Calculated properties

Compound	Symmetry	System	expt.	Functional	Volume [Å³ per atom]
In$_4$Ge$_4$Si$_4$AsP$_3$	P2$_1$	-	-	r2SCAN+rVV10	23.4
Be5Te3Se2	I-4m2	-	-	r2SCAN	20.4
Rb$_3$Zn$_4$As$_4$Br	P4/mmm	-	-	PBEsol	25.0
ThSi2-type BaGe$_2$	-	-	volume 27.93 Å³/atom (diffraction)	r2SCAN	28.2
intermetallic KHg$_2$	Imma	-	volume 30.55 Å³/atom (diffraction)	PBEsol	30.0
ordered Ga$_{0.6}$Al$_{1.4}$Se$_3$	Cc	-	-	r2SCAN	25.2
CsTlZrTe$_2$Se	P2$_1$/c	-	-	r2SCAN	37.7
intermetallic OsIr$_3$Al$_4$	Im$\bar{3}$m	-	-	PBEsol	13.3
CsZnAuTe$_2$ (cesium zinc gold telluride)	Cmme	-	-	HSE06	36.0
Mg$_4$TiN$_4$ (magnesium titanium nitride)	P$\bar{1}$	-	-	r2SCAN	11.9
Mg3Al2Sb4	C2/c	-	-	HSE06	27.9
CsSn$_2$I$_5$ (cesium tin iodide)	C2/m	-	-	r2SCAN+rVV10	44.5
intermetallic ReRuOs	Cmcm	-	-	r2SCAN	14.0
MgBeMn$_2$Ga$_3$AlMo$_3$O$_{16}$	P3m1	-	-	HSE06	10.5
intermetallic Ti$_3$Zn$_4$Al$_5$	Pmmm	-	-	PBEsol	14.8
MgTe2	Pnnm	-	MgTe2 (Pa-3): volume 28.89 Å³/atom (diffraction)	HSEsol	29.4
Ca$_2$Hf$_5$O$_{12}$ (calcium hafnium oxide)	C2	-	-	HSE06	13.0
CrB-type YGe	Cmcm	-	-	r2SCAN	22.7
HfNb2Cu	C2/m	no spin	-	r2SCAN	17.4
MnSi$_3$P$_5$	P1	-	-	r2SCAN	15.9
AgGaAl4	R-3m	-	-	revTPSS	16.4
HfMo$_2$O$_8$ (hafnium molybdenum oxide)	R$\bar{3}$	-	-	r2SCAN+rVV10	17.6
3R-TaS2	R3m	-	TaS2 (Fmm2): volume 35.06 Å³/atom (diffraction)	optB86b-vdW	19.4
CuMg$_4$O$_5$ (copper magnesium oxide)	P$\bar{1}$	-	-	r2SCAN+U+rVV10	9.3
In$_3$Ga$_4$AlSe$_{12}$S$_8$	P1	-	-	r2SCAN+rVV10	24.6
LiRuAlSi (lithium ruthenium aluminum silicide)	F$\bar{4}$3m	-	-	r2SCAN	12.7
CaLaO2	R-3m	-	-	r2SCAN	15.4
CaMg4PdAl	Cmcm	-	-	r2SCAN	21.5
HfZrIr2Sb2	P-4m2	-	-	r2SCAN	21.0
LaNiAsO$_6$	P6$_3$22	-	-	r2SCAN	12.0
Al$_2$Sb$_3$ (aluminum antimonide)	P3m1	no spin	-	r2SCAN+rVV10	29.6
SnTe$_3$O$_8$	Ia$\bar{3}$	-	volume 14.42 Å³/atom (diffraction)	r2SCAN	14.9